DFT results

At the PBEsol level, vacancy-ordered double perovskite K2PtBr6 in Fm-3m shows an average electron effective mass of 0.39 m0.

According to GW (G0W0@PBE), zinc(II) oxide (ZnO) has a computed smallest direct gap of 2.081 eV. Measurements on ZnO (P63mc) find a band gap of 3.37 eV (powder, 10 K, photoluminescence).